Calculations on TaNb2C3 in Immm with PBE yield a volume of 11 Å³/atom.

With MACE-MPA-0 (machine-learned potential), we obtain for tetragonal GaBP2 in P-4m2, no. 115 a bulk modulus of 96 GPa.

Calculations on monoclinic RbFe4O5F in C2/m, no. 12 with PBE+U yield an energy of formation of -1.5 eV/atom.

Calculations on TlAlF4 in C2/c with PBEsol yield a shortest distance from Tl to another atom of 2.670 Å.

Calculations on trigonal AlMoN2 in P-3m1, no. 164 (in the CrMoN2 lattice) with PBEsol (remark: without LO-TO splitting) yield a top optical phonon of 739 cm-1.

With LAK, we obtain for orthorhombic GeZrTi2O8 in Imm2, no. 44 a hole mass (harmonic mean over directions) of 1.989 m_e.

Calculations on β-Si3N4 in P63/m with LDA yield a mean electronic relative permittivity of 4.280. Measurements on it find an electronic permittivity of 4.

Calculations on tetragonal ZrTiPd2Sn2 in P-4m2, no. 115 with GW (G0W0@PBE) yield a calculated smallest direct gap of 0.585 eV.

Calculations on γ-CuBr in F-43m with B3LYP yield a calculated smallest direct gap of 2.442 eV. When it is measured, the band gap is 3.05 eV (zinc blende, 298 K).

With PET-OMAD-S (machine-learned potential), we obtain for TaV2RuCN3 in P3m1 a shear modulus (Hill average) of 181.9 GPa, a Young's modulus (Hill average) of 456.1 GPa, an elastic constant C11 of 496.1 GPa, an elastic constant C12 of 176.8 GPa, an elastic constant C13 of 187.5 GPa and an elastic constant C33 of 720.3 GPa.

With PBE, we obtain for monoclinic Mg3Zn5O8 in Pm, no. 6 a volume of 12 Å³/atom.

With WC, we obtain for wurtzite indium antimonide (biaxial ε_∥ = +1%, (11-20) plane) a calculated band gap of 0.0 eV. As measured, unstrained InSb (ZnS type, F-43m) has a band gap of 0.17 eV (298 K).

With PBEsol, we obtain for monoclinic Cu2BiS3 in P2_1/c, no. 14 an energy of formation of -0.2 eV/atom.

With PBE, we obtain for hexagonal Zn4InScO7 in P6_3/mmc, no. 194 (biaxial ε_∥ = +2%, (0001) plane) a calculated band gap of 1.2 eV.

Calculations on NiRh2 in Immm with MACE-MPA-0 (machine-learned potential) yield a volume of 13 Å³/atom.

Calculations on ilmenite-type magnesium metagermanate in R-3, no. 148 (-0.75% uniaxial deformation along [11-20]) with rigid-ion Morse (force field) yield a volume of 10 Å³/atom. In experiments on unstrained MgGeO3 (R-3), the volume is 9.67 Å³/atom (diffraction).

With LAK, we obtain for tetragonal Ga3PAs2 in I-4m2, no. 119 (in the Al3PAs2 lattice) a hole mass (harmonic mean over directions) of 0.179 m_e.

With WC, we obtain for orthorhombic VWN2 in Pmm2, no. 25 ((001) plane strained biaxially by +2.4%, remaining dimensions unchanged) a density of states within about 0.2 eV of the Fermi level of 0.501 states/eV per atom.

With EAM (force field), we obtain for trigonal Al2Cu in P-3m1, no. 164 (uniaxially strained by +1.5% along [1-100], zero transverse strain) (remark: doubtful: it relaxed to a cell whose proportions differ from the given one's by over 8%; without LO-TO splitting) a top optical phonon of 326 cm-1.

Calculations on monoclinic ScAl3N4 in Pm, no. 6 with PBE yield a volume of 12 Å³/atom.

With PET-OMAD-S (machine-learned potential), we obtain for rock-salt PbTe in Fm-3m (+2% uniaxial strain along [001]) a volume of 34 Å³/atom. When unstrained PbTe (Fm-3m) is measured, the volume is 33.90 Å³/atom (diffraction).

With EAM (force field), we obtain for orthorhombic TiAl2 in Cmmm, no. 65 (biaxial ε_∥ = -1.2%, (001) plane) a volume of 16 Å³/atom. Experiment gives unstrained TiAl2 (Cmmm) a volume of 16.09 Å³/atom (diffraction).

With PBE, we obtain for trigonal CoCu5Sn6 in P-3m1, no. 164 (+1% uniaxial deformation along [1-100]) a volume of 19 Å³/atom.

With rVV10, we obtain for hexagonal MnNBr in P-6m2, no. 187 (at a pressure of 4 GPa) (remark: not the ground state) a largest spin moment on one atom of 4.269 μB.